{"formula": "ordered Mg0.75Cd0.25Te", "sg": "P-43m", "xc": "revPBE+D3(BJ)", "average volume per atom [A^3/atom]": 33}
{"formula": "CaCu5", "sg": "P6/mmm", "xc": "CHGNet 0.3.0 (machine-learned potential)", "average volume per atom [A^3/atom]": 15}
{"formula": "In2B3N3P2", "sg": "Cm", "case": "pressure: 5 GPa", "xc": "PET-OMat-S (machine-learned potential)", "average volume per atom [A^3/atom]": 11}
{"formula": "hexagonal WC", "expt.": "volume = 10.32 Å³/atom (diffraction)", "xc": "r²SCAN", "average volume per atom [A^3/atom]": 10}
{"formula": "cubic perovskite KNiF3", "sg": "Pm-3m", "case": "+1.5% biaxial strain in the (001) plane", "xc": "PBE", "average volume per atom [A^3/atom]": 14}
{"formula": "AuSbO2", "sg": "R-3m", "xc": "MACE-MPA-0 (machine-learned potential)", "average volume per atom [A^3/atom]": 18}
{"formula": "MoSi2-type Au2Al", "case": "uniaxially strained by -2% along [001]", "xc": "PBEsol", "average volume per atom [A^3/atom]": 16}
{"formula": "HfTaSi3Ge", "sg": "Cm", "xc": "r²SCAN", "average volume per atom [A^3/atom]": 16}
{"formula": "Na2Cd3S4", "sg": "P-43m", "xc": "PBEsol", "average volume per atom [A^3/atom]": 25}
{"formula": "HfCo5NiGe6", "sg": "Cmm2", "xc": "r²SCAN", "remark": "doubtful: the run may have ended in a false, metastable or unconverged electronic or spin state", "average volume per atom [A^3/atom]": 13}
{"formula": "forsterite (Mg2SiO4)", "case": "pressure: 7.5 GPa", "expt.": "Mg2SiO4 (Pnma) at ambient pressure: volume = 10.33 Å³/atom (298 K, diffraction)", "xc": "PBE", "average volume per atom [A^3/atom]": 10}
{"formula": "BaSrF2Cl2", "sg": "Imma", "xc": "r²SCAN", "average volume per atom [A^3/atom]": 22}
{"formula": "ordered Mg0.2Zn0.8O", "sg": "I-4m2", "case": "pressure: 7.5 GPa", "xc": "PET-OMat-S+D3(BJ) (machine-learned potential)", "average volume per atom [A^3/atom]": 11}
{"formula": "cubic PbHfO3", "expt.": "PbHfO3 (Pbam): volume = 13.97 Å³/atom (diffraction)", "xc": "PBEsol", "average volume per atom [A^3/atom]": 14}
{"formula": "Gd2Co3OsGe4", "sg": "P-4m2", "xc": "PBE+U", "average volume per atom [A^3/atom]": 17}
{"formula": "Fe4Ni", "sg": "Fmmm", "case": "under biaxial strain of -1% in the (001) plane", "xc": "PBEsol", "average volume per atom [A^3/atom]": 11}